DFT results

Ba3Lu4O9 (R3) by r2SCAN → lattice constant a 5.999 Å, lattice constant c 24.87 Å, density 8.072 g/cm³, mean distance to the nearest neighbour 2.270 Å, shortest distance from Ba to its first shell of neighbours 2.689 Å, longest distance from Ba to its first shell of neighbours 2.761 Å [experiment: a = 6.03, c = 24.753 Å (diffraction)]
Zr2Au (I4/mcm) by r2SCAN → lattice constant a 6.797 Å, lattice constant c 5.508 Å, density 9.904 g/cm³, mean distance to the nearest neighbour 2.864 Å
SrLaCo (Cmcm) by PBEsol → lattice constant a 3.913 Å, lattice constant b 23.83 Å, lattice constant c 3.933 Å, density 5.170 g/cm³, mean distance to the nearest neighbour 3.003 Å
SrCaNI (P-6m2) by r2SCAN → lattice constant a 3.913 Å, lattice constant c 15.05 Å, density 4.472 g/cm³, mean distance to the nearest neighbour 2.774 Å